DFT results

When Nb14MoIn (space group P4/mmm, #123) is calculated with r²SCAN+rVV10, the mean density of states in a window of roughly ±0.4 eV centred on EF is 1.027 states/eV per atom. When an In2HfCl2Br4(001) slab (space group C2/m, #12) (11.9 Å film) is calculated with vdW-DF-cx (remark: doubtful: it includes the strain energy of another functional's geometry), the surface energy per unit area is 0.1 J m⁻². We ran r2SCAN on the neutral Ir vacancy in WMoIrRh (space group Pmmm, #47) (32-atom cell) and found that its average outward displacement of the defect's nearest neighbors is -0.025 angstrom and its max. displacement of host atoms is 0.054 angstrom. When the (010) surface of Si2CGe (space group C2/m) (7.0 Å film) is calculated with LDA (remark: doubtful: it includes the strain energy of another functional's geometry), the surface energy per unit area is 1.1 J m⁻². We ran r2SCAN on a MgTaGe(100) slab (space group P4/nmm, #129) (11.9 Å film) and found that its workfunction is 4.3 eV. When a hexagonal close-packed Al(10-11) slab (6.5 Å film) is calculated with r2SCAN, the workfunction is 4.2 eV. In the lab, Al (Fm-3m) shows a work function of 4.25 eV (approximate value). We ran PBEsol on the (10-11) surface of Na3Bi (space group P-3c1) (10.3 Å film) and found that its calculated bandgap energy is 0.1 eV. Measurements on Na3Bi (monolayer (single triple layer), (001) oriented, P63/mmc) find a band gap of 0.44 eV (monolayer, film, 5 K, scanning tunnelling spectroscopy). We ran r²SCAN+rVV10 on a TiNbMnRu(110) slab (space group P4mm, #99) (19.3 Å film) and found that its mean density of states in a window of roughly ±0.2 eV centred on EF is 0.445 states/eV per atom.